DFT results

Crystal & Space group & Case & Theory & Result & experiment \\
\hline
InSbNi$_{2}$O$_{6}$ & R3 & (0001) plane strained biaxially by +2% & DFT-PBEsol & lattice constant a 5.307 Å; lattice constant c 13.66 Å; density 6.727 g/cm³; mean distance to the nearest neighbour 2.037 Å; shortest distance from O to its first shell of neighbours 2.015 Å; longest distance from O to its first shell of neighbours 2.284 Å & unstrained InSbNi2O6 (trigonal corundum-related Ni3TeO6 type, R3): a = 5.217, c = 14.017 Å (295 K, hexagonal setting, X-ray powder diffraction) \\
NbN & P6$_{3}$mc & - & DFT-PBE & lattice constant a 3.189 Å; lattice constant c 6.013 Å; density 6.705 g/cm³; mean distance to the nearest neighbour 1.984 Å & NbN (hexagonal): density = 8.43 g/cm³ \\
NdFe3B4O12 & C2 & - & PBE+U & lattice constant a 7.591 Å; lattice constant b 9.690 Å; lattice constant c 6.152 Å; β of the conventional cell 112.5 ° & - \\
GaAlAs2 & P-4m2 & - & DFT-PBEsol & lattice constant a 4.015 Å; lattice constant c 11.32 Å; density 4.488 g/cm³; mean distance to the nearest neighbour 2.455 Å & - \\
ordered Zr$_{0.5}$Ti$_{0.5}$O$_{2}$ & I$\bar{4}$m2 & (001) plane strained biaxially by +2% & DFT-PBE & lattice constant a 3.998 Å; lattice constant c 10.01 Å; density 4.215 g/cm³; mean distance to the nearest neighbour 2.006 Å; shortest distance from Zr to its first shell of neighbours 2.069 Å; longest distance from Zr to its first shell of neighbours 2.161 Å & unstrained Zr0.5Ti0.5O2 (orthorhombic, Pbcn): density = 5.15 g/cm³ (theoretical density from unit cell) \\
In4TeSeS2 & P3m1, trigonal & - & PBE+D3(BJ) & lattice constant a 4.032 Å; lattice constant c 16.50 Å; density 5.219 g/cm³; mean distance to the nearest neighbour 2.649 Å & - \\
TmMn$_{3}$FeC & P6/mmm & - & DFT-PBE & lattice constant a 5.072 Å; lattice constant c 6.790 Å & - \\
Tb$_{3}$Eu$_{2}$CuBi$_{3}$ & P6$_{3}$/mcm & - & PBE+U & lattice constant a 9.499 Å; lattice constant c 6.800 Å & - \\
MnFe5Sn2Ge2 & Cm & +2% uniaxial strain along [100] & DFT-PBE & lattice constant a 9.171 Å; lattice constant b 5.132 Å; lattice constant c 7.087 Å; density 7.903 g/cm³; mean distance to the nearest neighbour 2.537 Å; shortest distance from Sn to its first shell of neighbours 2.577 Å & - \\
KBiZr$_{2}$O$_{6}$ & C2/m & (010) plane strained biaxially by +1.5% & DFT-PBE & lattice constant a 12.07 Å; lattice constant b 5.735 Å; lattice constant c 6.030 Å; density 4.580 g/cm³; mean distance to the nearest neighbour 2.124 Å; shortest distance from O to its first shell of neighbours 1.918 Å & - \\
In$_{2}$AlGaMg$_{2}$O$_{8}$ & Pm & - & DFT-PBE & lattice constant a 5.806 Å; lattice constant b 3.348 Å; lattice constant c 8.711 Å; density 5.059 g/cm³; mean distance to the nearest neighbour 1.976 Å; β of the conventional cell 102.9 ° & - \\
ZrMoCN & P$\bar{3}$m1 & (0001) plane strained biaxially by +1.5% & DFT-PBEsol & lattice constant a 3.069 Å; lattice constant c 11.32 Å; density 7.666 g/cm³; mean distance to the nearest neighbour 2.231 Å; shortest distance from Zr to its first shell of neighbours 2.314 Å; longest distance from Zr to its first shell of neighbours 2.356 Å & - \\